- Os3Sn15O14 (osmium tin oxide) [Cm], neutral vacancy on the Sn sublattice (VSn) (site 5 of 11), pure-element reservoirs, 32-atom supercell: r2SCAN formation enthalpy 4.9 eV
- phenacite-type trigermanium tetranitride, neutral native N interstitial (N_i), supercell of 28 atoms: PBEsol calculated widest DOS gap near the Fermi level E_F 0.293 eV, calculated energy gap between occupied and unoccupied states 0.293 eV
- aluminium trichloride (AlCl3) [C2/m], 2D slab, 2-layer: rev-vdW-DF2 ionisation energy 8.0 eV
- GaAlO3 (gallium aluminum oxide) [R-3], Zn atom occupying an Al lattice site (ZnAl), 12.5% Zn doping: LDA net μ_spin per cell 1 μ_B, maximum site-projected spin moment 0.124 μ_B
- diantimony trisulfide (Sb2S3) [P-3m1], 2D slab, 1 ML: HSE06@PBE conduction band minimum below the vacuum level 4.9 eV
- SnPbSi2CGe3 [Pm]: LAK (remark: doubtful: it includes the strain energy of another functional's geometry) E_mix (ref. SnSi3CGe3 and SnPb3CGe3, both Amm2) 39.24 meV/atom
- BiTaO4 [I41/amd], (110) surface, 8.0 Å film: PBE surface energy 0.6 J/m2
- NbP [I41md], (110) surface, 7.1 Å film: PBE work function Φ 3.9 eV
- beta-brass (CuZn) [Pm-3m], (110)-oriented surface, 8.2 Å slab: PBE electronic DOS in a window of about ±0.2 eV centered on the Fermi energy 0.342 states/eV per atom
- delta-WN [P-6m2], (11-20) surface, 7.2 Å film: PBE mean distance to the closest neighbouring atom 2.138 Å, height difference between the highest and lowest nuclei in the film 5.594 Å, minimum interatomic distance 2.100 Å
- LiInF4 (lithium indium fluoride) [Pbcn], (010)-oriented surface, 5.9 Å slab: PBEsol mean distance to the closest neighbouring atom 1.919 Å, height difference between the highest and lowest nuclei in the film 4.588 Å, minimum interatomic distance 1.890 Å
- rhombohedral GST-124, (10-11)-oriented surface, 11.2 Å slab: PET-OMat-S (machine-learned potential) surface energy 0.2 J/m2
- ilmenite-type magnesium metagermanate, (0001)-oriented surface, 9.2 Å slab: PBE0@PBE calculated band gap 6.3 eV; vs experimental value: bulk MgGeO3 (Pbca): optical gap 5.68 eV (polycrystal, 295 K, diffuse reflectance)
- ordered InTe0.5Se0.5, P atom occupying a Te lattice site (PTe) in a sheet, 25% P doping: PBE+D4 (remark: doubtful) ionisation energy 5.4 eV
- CaNi2As2 (calcium nickel arsenide) [I4/mmm], (100)-oriented surface, 4.1 Å slab: LDA electronic DOS in a window of about ±0.2 eV centered on the Fermi energy 0.508 states/eV per atom
- ordered Mg0.5Cd0.5Se [P63mc]: RPBE calculated band gap 1.5 eV